We ran HSE06 on In3NbO4 (space group Imm2) and found that its calculated band gap E<sub>g</sub> is 1.9 eV. When BSF (space group Amm2) is calculated with DD-r²SCANH, the calculated band gap E<sub>g</sub> is 5.4 eV. We ran HSE06 on orthorhombic Pb<sub>4</sub>Ir<sub>2</sub>Pt<sub>2</sub>C<sub>3</sub>N (space group Fmmm) and found that its calculated band gap E<sub>g</sub> is 0.0 eV. We ran AM05 on AgMgBi (space group C2/m) and found that its calculated band gap E<sub>g</sub> is 0.0 eV. When tetragonal K<sub>2</sub>LiScI<sub>2</sub>Br<sub>4</sub> (space group I4/m) is calculated with r²SCAN+rVV10, the calculated band gap E<sub>g</sub> is 3.2 eV. We ran DSH+SOC on monoclinic LiGeTaO<sub>5</sub> (space group C2/c) and found that its calculated band gap E<sub>g</sub> is 6.7 eV. When monoclinic MgZn<sub>3</sub>S<sub>2</sub>Se<sub>2</sub> (space group Pm) is calculated with RS-DDH, the calculated band gap E<sub>g</sub> is 3.0 eV. When cubic Ca<sub>6</sub>SnPbNF (space group F-43m) is calculated with HSE06, the calculated band gap E<sub>g</sub> is 0.6 eV. When ZnGaAlSeTe3 (space group P1) (on the lattice of ZnInAlSeTe3) is calculated with HSE12, the calculated band gap E<sub>g</sub> is 2.5 eV. Measurements on unstrained Ni3In (P63/mmc) find a band gap of 0 eV (a metal, no gap). We ran r²SCAN+rVV10 on cubic Ni<sub>3</sub>In (space group Pm-3m) (under uniaxial strain of +2% in the [110] direction) and found that its calculated band gap E<sub>g</sub> is 0.0 eV. We ran rVV10 on orthorhombic ZrTa<sub>3</sub>Si<sub>2</sub>Ge<sub>2</sub>Te<sub>4</sub> (space group Fmm2) and found that its calculated band gap E<sub>g</sub> is 0.0 eV. Experimentally, HfSe2 (1T octahedral layered, P-3m1) at ambient pressure has a band gap of 1.13 eV. We ran sX-LDA on HfSe2 (space group R-3m) (at 1 GPa) and found that its calculated band gap E<sub>g</sub> is 0.5 eV. We ran GGA-PBEsol on tetragonal CrPb<sub>2</sub> (space group I4/mmm) (remark: not the ground state) and found that its calculated band gap E<sub>g</sub> is 0.0 eV. When ScIr2NiB (space group P4/mmm) is calculated with LDA, the calculated band gap E<sub>g</sub> is 0.0 eV. When triclinic Mg<sub>2</sub>Zn<sub>3</sub>CdS<sub>2</sub>Se<sub>4</sub> (space group P1) is calculated with HSE06, the calculated band gap E<sub>g</sub> is 2.9 eV. We ran HSE06+D3(BJ) on monoclinic SrBi<sub>2</sub>O<sub>4</sub> (space group C2/m) and found that its calculated band gap E<sub>g</sub> is 3.8 eV. We ran HISS on orthorhombic Al<sub>3</sub>GaC<sub>2</sub>O<sub>2</sub> (space group Fmm2) (under uniaxial strain of -0.8% in the [010] direction) and found that its calculated band gap E<sub>g</sub> is 2.5 eV. We ran WC on SnPb3STeSe2 (space group #25) (under uniaxial strain of +1% in the [100] direction) and found that its calculated band gap E<sub>g</sub> is 0.2 eV. When triclinic MgZnSeS (space group P1) (-2.4% (001) biaxial strain) is calculated with HSE06, the calculated band gap E<sub>g</sub> is 2.9 eV. In experiments on unstrained MgTe (F-43m), the band gap is 3.5 eV (quoted in the Experimental column of Table 1). We ran DSH on zinc-blende magnesium telluride (under uniaxial strain of +1.6% in the [001] direction) and found that its calculated band gap E<sub>g</sub> is 3.7 eV. When rhombohedral InGa<sub>5</sub>BAs<sub>7</sub> (space group R3m) (under uniaxial strain of -3% in the [0001] direction) is calculated with HISS, the calculated band gap E<sub>g</sub> is 0.4 eV. We ran HSE06 on Pb2Ti3O8 (space group C2/m) (+1.5% biaxial strain in the (010) plane, other dimensions held) and found that its calculated band gap E<sub>g</sub> is 3.0 eV. We ran HSE06 on tetragonal Ba<sub>3</sub>CdN<sub>2</sub>O (space group P4/mmm) and found that its calculated band gap E<sub>g</sub> is 1.2 eV. When SbSeI (Pnma) is measured, the band gap is 1.7 eV (single crystal, indirect). We ran HSE06+D3(BJ) on trigonal SbSeI (antimony selenide iodide) (space group P3m1) and found that its calculated band gap E<sub>g</sub> is 1.6 eV.